First-principles data

Within rVV10, a nanosheet of InGaSSe (space group P3m1, No. 156) (4-layer stack) (remark: doubtful) is found to have an IP of 5.9 eV. The (010) surface of Pb3SnSe4 (space group C2/m) (10.7 Å film) was studied in TASK, where its IP equals 4.1 eV. Within PBEsol, In<sub>2</sub>GeTe<sub>6</sub>(100) surface (space group C2/c, No. 15) (12.4-Å-thick slab) is found to have an IP of 4.8 eV. Within PBEsol+D3(BJ), MgBi<sub>2</sub>O<sub>4</sub>(010) surface (space group C2/m, No. 12) (6.7-Å-thick slab) is found to have an IP of 5.4 eV. Within MS-B86bl, LaVO<sub>4</sub>(100) surface (space group P4/nbm, No. 125) (8.6-Å-thick slab) is found to have an IP of 6.9 eV. Within HSE06, CsRbBr<sub>2</sub>F<sub>2</sub>(100) surface (space group I4mm, No. 107) (8.3-Å-thick slab) is found to have an IP of 5.5 eV. Within PBEsol, Cd<sub>2</sub>ZnS<sub>2</sub>Te(010) surface (space group Cm, No. 8) (6.2-Å-thick slab) is found to have an IP of 5.6 eV. InGa<sub>4</sub>N<sub>2</sub>As<sub>3</sub>(11-20) surface (space group R3m, No. 160) (3.7-Å-thick slab) was studied in LDA, where its IP equals 5.5 eV. The (010) surface plane of Cd5SSeTe3 (space group #8) (8.9 Å thick) was studied in HISS, where its IP equals 6.3 eV. Cs<sub>2</sub>CuMnCl<sub>6</sub>(100) surface (space group I4/mmm, No. 139) (7.2-Å-thick slab) was studied in r2SCAN, where its IP equals 5.8 eV. The (100) surface of CdHg2S3 (space group Imm2) (10.4 Å film) was studied in WC, where its IP equals 5.6 eV. Within PBEsol, InTaO<sub>4</sub>(001) surface (space group C2/m, No. 12) (13.2-Å-thick slab) is found to have an IP of 8.3 eV. The Al<sub>Ge</sub> defect in a sheet of GeO (12.5% Al doping) was studied in r2SCAN (remark: doubtful), where its IP equals 4.5 eV. A (010)-oriented slab of HCdOF (approximately 11 Å thick, indexed in the ordered unit cell, with Br on the outermost F sites) was studied in mTASK, where its IP equals 6.8 eV. The (100) surface of Cd5S4Te (space group I-4m2) (4.2 Å film) was studied in r2SCAN+rVV10, where its IP equals 5.5 eV. SmSeO<sub>3</sub>Cl(010) surface (space group Pnma, No. 62) (7.1-Å-thick slab) was studied in HSE06, where its IP equals 8.1 eV. Within r2SCAN, the (101) surface of BaZnSe2 (space group P42/m) (8.5 Å film) is found to have an IP of 5.6 eV. Within r2SCAN+rVV10, a nanosheet of W<sub>3</sub>MoS<sub>7</sub>Se (space group Pm, No. 6) (2-layer stack) (remark: doubtful) is found to have an IP of 5.2 eV. The (100) surface of Sr2GeAsSb (space group P-1) (13.5 Å film) was studied in HISS+SOC (remark: doubtful: this k-mesh is coarse for a metal), where its IP equals 3.8 eV. The neutral S<sub>Te</sub> defect in a sheet of ordered GaTe<sub>0.5</sub>S<sub>0.5</sub> (cell size N<sub>atoms</sub> = 32) was studied in N12 (remark: doubtful), where its IP equals 5.4 eV. Within SCAN, a nanosheet of KSnFBr<sub>2</sub> (space group P2<sub>1</sub>/m, No. 11) (1 monolayer) is found to have an IP of 6.2 eV. anatase TiO<sub>2</sub>(101) surface (10.5-Å-thick slab) was studied in HSE12s, where its IP equals 8.9 eV. In experiments on it, the ionisation energy is 8.07 eV ((101) face, photoelectron spectroscopy). The (100) surface of Bi2O2Se (space group C2/c) (16.5 Å film) was studied in BEEF-vdW, where its IP equals 4.7 eV. Measurements on Bi2O2Se (I4/mmm) find an ionisation energy of 5.1 eV (n-type, valence band level). A (010)-oriented slab of MgSiPAs (approximately 8 Å in thickness, {110}-oriented in the parent tetragonal frame, bismuth in place of the outermost arsenic) was studied in HSE06, where its IP equals 5.2 eV. Within HSE06, the (010) surface of LaCrS3 (space group Pnma) (7.5 Å film) is found to have an IP of 6.0 eV. CdZn<sub>4</sub>Se<sub>2</sub>Te<sub>3</sub>(010) surface (space group Cm, No. 8) (4.2-Å-thick slab) was studied in HSE06, where its IP equals 6.1 eV. Within optB88-vdW, a nanosheet of Sn<sub>2</sub>PtS<sub>6</sub> (space group C2/m, No. 12) (2-layer stack) is found to have an IP of 6.6 eV. A sheet of MgTe (space group R-3m) (2 layers) was studied in HSE06+D3, where its IP equals 6.3 eV. Within BEEF-vdW, Ag<sub>5</sub>F<sub>4</sub>Br(100) surface (space group I4/m, No. 87) (3.9-Å-thick slab) is found to have an IP of 5.6 eV. Within PBEsol, CdGaSbSe(11-20) surface (space group R3m, No. 160) (6.5-Å-thick slab) is found to have an IP of 5.1 eV. A sheet of CdAlCl4 (space group P-1) (1 layer) was studied in mBEEF, where its IP equals 6.9 eV. Within WC, ordered Hg<sub>0.2</sub>Zn<sub>0.8</sub>Te(100) surface (space group I-4m2, No. 119) (8.7-Å-thick slab) is found to have an IP of 5.1 eV.